DFT results

Compound, Symmetry, System, experiment, Theory, Result
CuZn3Hg2Mg2S8, Pm, -, -, PET-OMAD-S (machine-learned potential), arithmetic mean of the Voigt and Reuss shear moduli 20.93 GPa; Young's modulus (Voigt–Reuss–Hill average) 56.70 GPa; ν_H 0.355; isotropic aggregate V_P 4.424 km/s; polycrystalline shear wave velocity 2.099 km/s; elastic Debye temperature θ_D 254.4 K
Ag2CaGe2, I4/mmm, under biaxial strain of +4.5% in the (001) plane, unstrained Ag2CaGe2 (I4/mmm): volume = 20.49 Å³/atom (diffraction), r2SCAN, V/N 21.3 Å3/atom